Simulation summary

Task: estimate the SCAN+rVV10 result for PbSi3CGe3 (space group P3m1).
Answer: cell volume per atom 20.3 Å³/atom

Task: estimate the DFT-HSE06 result for GdCuO2 (space group R-3m).
Answer: cell volume per atom 16.1 Å³/atom

Measurements on unstrained Ca3GeO (Pm-3m) find a volume of 21.14 Å³/atom (diffraction).
Task: estimate the DFT-r2SCAN result for Ca3GeO (space group Imma) (+1.5% uniaxial strain along [010]).
Answer: cell volume per atom 21.1 Å³/atom

Task: estimate the rev-vdW-DF2 result for Ti2I5Br (space group Amm2) (+2% biaxial strain in the (001) plane).
Answer: cell volume per atom 34.9 Å³/atom